- (001) tetragonal rutile vanadium(IV) oxide surface, slab thickness = 4.1 Å: revPBE E_vac − EF 4.09 eV [lab value: VO2 (P21/c): work function = 4.81 eV]
- (010) W3Ge2Si4 surface (C2/m, No. 12), slab thickness = 6.9 Å: RPBE E_vac − EF 4.22 eV
- (100) ordered PtGe0.5Si0.5 surface (Pmma, No. 51), slab thickness = 9.8 Å: GGA-PBEsol (remark: doubtful) E_vac − EF 4.90 eV
- (110) Al4CuPt surface (Cmme, No. 67), slab thickness = 4.5 Å: r²SCAN E_vac − EF 4.44 eV
- B2 RuTi (Pm-3m), (110) surface, 6.5 Å film: r2SCAN+rVV10 E_vac − EF 4.73 eV
- CuCrSe2 (copper chromium diselenide) (R3m, No. 160), (11-20) facet, slab thickness = 5.5 Å: GGA-PBEsol E_vac − EF 4.96 eV
- GeBiSbSe4, 2D form: GGA-PBEsol (remark: doubtful) E_vac − EF 5.59 eV
- 4Hb-tantalum(IV) selenide, 2D form, thickness of 2 layers: PBE+D3(BJ) (remark: doubtful) E_vac − EF 5.39 eV
- orthorhombic Cu2GeSe3 (Imm2), (010) surface, 5.9 Å film: GGA-PBEsol E_vac − EF 4.97 eV
- PdTe2 (palladium ditelluride) (Pa-3, No. 205), (111) facet, slab thickness = 3.8 Å: GGA-PBEsol (remark: doubtful) E_vac − EF 4.85 eV
- NiSi (nickel monosilicide) (Pmmn, No. 59), (110) facet, slab thickness = 6.6 Å: LDA E_vac − EF 4.97 eV [lab value: NiSi (Pnma): work function = 4.84 eV]
- (100) Ba3Ge2 surface (P4_32_12, No. 96), slab thickness = 6.2 Å: GGA-PBEsol E_vac − EF 2.35 eV
- (101) FeLaSi surface (P4/nmm, No. 129), slab thickness = 10.5 Å: PW91 (remark: doubtful) E_vac − EF 3.57 eV [lab value: FeLaSi (P4/nmm): work function = 3.2 eV (powder)]
- (010) Sb2SeTe2 surface (Cm, No. 8), slab thickness = 6.3 Å: GGA-PBE E_vac − EF 4.62 eV
- ordered Ti0.5Zr0.5Te2 (P2/m, No. 10), 2D form, thickness of 2 layers: LDA E_vac − EF 5.19 eV
- (100) E-phase NiTiSi surface, slab thickness = 12.2 Å: GGA-PBE E_vac − EF 4.69 eV
- NbAs2 (niobium diarsenide) (C2/m, No. 12), (100) facet, slab thickness = 8.2 Å: LDA E_vac − EF 4.89 eV
- (010) MoWGe2Si2 surface (Amm2, No. 38), slab thickness = 7.0 Å: GGA-PBE E_vac − EF 4.32 eV
- Sn3H, sheet, with Cl for the outermost H: HSE E_vac − EF 6.50 eV
- GaFe3, thin film exposing the (110) face, film thickness ~8 Å: GGA-PBE E_vac − EF 4.68 eV
- (100) PdRuGe2 surface (P2_1, No. 4), slab thickness = 9.7 Å: GGA-PBEsol E_vac − EF 4.49 eV
- FeSi (iron monosilicide) (P6_3/mmc, No. 194), (10-10) facet, slab thickness = 7.2 Å: GGA-PBE E_vac − EF 4.55 eV
- WTaSe4 (Pmmn, No. 59), 2D form, 1-layer: PBE+D3(BJ) E_vac − EF 5.26 eV
- LaNiBN (P4/nmm), (001) surface, 22.1 Å film: r²SCAN E_vac − EF 2.08 eV